Computed values

HSE06 gives CdHg$_2$Se$_3$ (Imm2) a computed bandgap of 0.4 eV.
r²SCAN+rVV10 gives Mn2PN3 (Imm2) a largest local moment of 3.57 μ_B, a net magnetization of 0.00 T and a FM stabilisation energy against the most favourable competing order of -542 meV per magnetic atom.
r²SCAN, harmonic predicts that Cs$_4$BSe$_2$I$_3$ (P4/mmm) has a lowest zone-center optical phonon frequency from r2SCAN (imaginary modes shown as negative) of 9 cm⁻¹, a highest Γ-point phonon frequency without LO-TO splitting (r2SCAN) of 1196 cm⁻¹, a lowest phonon frequency at cell-doubling wave vectors from r2SCAN (negative values denote imaginary modes) of -3 cm⁻¹ and a r²SCAN maximum phonon frequency ω$_{max}$ of 1207 cm⁻¹.
r2SCAN gives CuMn$_3$Si$_4$ (R3) an E$_f$ of -0.2 eV/atom.
r²SCAN+rVV10 predicts that Si$_{16}$Sb$_8$As$_{30}$Te$_9$ (P$\bar{3}$) has an average volume per atom of 27 Å3/atom.
r2SCAN predicts that NiSrLiF$_6$ (C2/c) has a voltage averaged over the extraction of all lithium of 5.11 V.
PBE gives Ge$_3$B$_4$O$_8$Te$_4$ (I$\bar{4}$) a ρ of 2.43 g/cm³, an E$_{compound}$ − E$_{competing}$ phases of 44 meV per atom and an atomization energy per atom of 5.20 eV/atom.
r2SCAN gives PtTm$_3$ (Pnma) (remark: 4f moments left out; the magnetic order is undecided) a largest local moment of 0.04 μ_B, a net magnetization of 0.05 T, a magnitude of the spin polarisation P at the Fermi energy of 17 % and a FM stabilisation energy against the most favourable competing order of 3.1 meV per magnetic atom.
PBE gives WTa$_2$ (Fd$\bar{3}$m) an average volume per atom of 18 Å3/atom.
r²SCAN+U gives La2CoPtO6 (P21/c) a largest local moment of 2.56 μ_B, a net magnetization of 0.00 T and a FM stabilisation energy against the most favourable competing order of -3 meV per magnetic atom. Experiment gives it an ordered moment of 2.8 μB (monoclinic double perovskite, for Co, 12 K, neutron powder diffraction).
r2SCAN predicts that Al$_5$AgS$_8$ (R$\bar{3}$m) has an E$_f$ of -1.0 eV/atom.
r²SCAN+rVV10 predicts that Ti6Ni16Si7 (Fm-3m) has an average volume per atom of 12 Å3/atom.
r2SCAN gives VFeO$_3$ (P6$_3$/mmc) an E$_f$ of -2.1 eV/atom.
r²SCAN+U predicts that VSiF$_6$ (P312) has an E$_f$ of -3.3 eV/atom.
r²SCAN+U fit to orders gives FeO (C2/c) (transition: Néel) a molecular-field Néel point (fit to ordered spin states) of 332 K, a θ$_{CW}$ (fit to energies of magnetic configurations) of -143 K, a spin-wave bandwidth from exchange constants fitted to magnetic orderings of 55 meV and a spin-wave velocity (total-energy mapping) of 14.1 km/s. In experiments on FeO (Fm-3m), the Curie-Weiss temperature is -570 K (fcc magnetic ion lattice).
r2SCAN gives Al$_2$Mn$_3$Si$_4$ (C2) (remark: the magnetic order is undecided) a largest local moment of 1.23 μ_B, a net magnetization of 0.10 T and a magnitude of the spin polarisation P at the Fermi energy of 63 %.
r2SCAN predicts that Ag$_2$CaF$_8$ (I422) has a net magnetization of 0.0 μB/atom.
PBE predicts that BaCO$_3$ (R3m) has a net magnetization of 0.0 μB/atom.
r²SCAN+rVV10 predicts that PbKBr$_3$ (Cmcm) has a ρ of 4.76 g/cm³, an E$_{compound}$ − E$_{competing}$ phases of 10 meV per atom and an atomization energy per atom of 3.13 eV/atom.
r²SCAN+U gives MnNiAg$_2$O$_4$ (P2/m) an average volume per atom of 12 Å3/atom.
r²SCAN+U predicts that V$_2$SiO$_5$ (Fddd) has an E$_f$ of -2.8 eV/atom.
optB86b-vdW gives α-SnO a ρ of 6.31 g/cm³ and an E$_{compound}$ − E$_{competing}$ phases of -31 meV per atom. As measured, it has a density of 6.45 g/cm³ (tetragonal, 298 K).
PBEsol, quasi-harmonic to first order gives Rh$_4$FeSc$_2$SiB$_2$ (P4/mbm) an orientationally averaged linear TEC α at T = 300 K (GGA-PBEsol) of 8.2 ppm/K, an average linear thermal expansion coefficient from 300 to 1000 K calculated with PBEsol of 9.2 ppm/K, an average Grüneisen parameter at 300 K (PBEsol) of 1.91 and a PBEsol temperature derivative of pressure at constant volume at 300 K of 5.57 MPa/K.
r²SCAN+rVV10 predicts that hexagonal TiB$_2$ has an E$_f$ of -1.1 eV/atom. As measured, TiB2 (P6/mmm) has a formation enthalpy of -77.4 kcal/mol (298 K, oxygen bomb calorimetry).